Simulation summary

| formula | experiment | theory | volume [Å³/atom] |
|---|---|---|---|
| cubic CsSnCl3 | volume 33.35 Å³/atom (diffraction) | PET-OMat-S (machine-learned potential) | 35.8 |